Simulation summary

* δ-titanium nitride, under biaxial strain of +1.5% in the (001) plane: GFN1-xTB (tight binding) softest optical mode frequency at q = 0 (negative if unstable) 245.7 cm-1
* Sb2Te2S (R3m, no. 160): LDA enthalpy of formation -0.15 eV per atom
* CdScInO4 (R3m), +3% uniaxial strain along [0001], other dimensions held: GGA-PBE mh* (harmonic average over directions) 2.258 m_e, strain energy Es 8.234 meV/atom, applied uniaxial stress (σ > 0 for tension) 6.079 GPa
* InSbSeTe2, nanosheet: GGA-PBE enthalpy of formation -0.24 eV per atom
* ZnB2CGe (Pmn21): PET-OMat-S (machine-learned potential) B0 96 GPa
* MgZnSnO4 (Imma, no. 74), under an applied pressure of 6 GPa: GGA-PBEsol volume 11.3 Å³/atom
* LiCuHBr (R3m, no. 160): PET-MAD-S 1.6 (machine-learned potential) enthalpy of formation -0.54 eV per atom
* hexagonal vanadium disilicide: MACE-MPA-0 (machine-learned potential) B0 225 GPa; vs lab value: bulk modulus = 167.2 GPa (single crystal, Hill average of measured single-crystal elastic constants)
* Fe6CoNi (Amm2), -0.5% biaxial strain in the (001) plane: EAM (force field) strain energy Es 0.603 meV/atom, avg. in-plane stress (+ = tension) -1.683 GPa
* ordered Zn2Ge0.5Si0.5O4 (I-4, no. 82): PW91 average electron effective mass 0.29 m_e
* ordered W0.5Mo0.5Si2 (P2, no. 3), under biaxial strain of -1.5% in the (001) plane: LDA (remark: doubtful: it includes the strain energy of another functional's geometry) strain energy Es 3.403 meV/atom
* Li6CdTl5 (P3m1, no. 156): SevenNet-0 (machine-learned potential) elastic stiffness c11 35.75 GPa, elastic stiffness c12 18.26 GPa, elastic stiffness c13 20.88 GPa, elastic stiffness c33 37.11 GPa, elastic stiffness c44 5.18 GPa
* GeSi4C5 (R3m): r²SCAN average electron effective mass 0.30 m_e
* Rb2CaH2Cl2 (P4/mmm, no. 123): HSE06 calculated VBM–CBM gap 4.94 eV
* ScNbO4 (P-4m2), at 10 GPa: GGA-PBE volume 10.3 Å³/atom
* half-Heusler NiFeSb: AM05 (remark: not the ground state) softest optical mode frequency at q = 0 (negative if unstable) 169.7 cm-1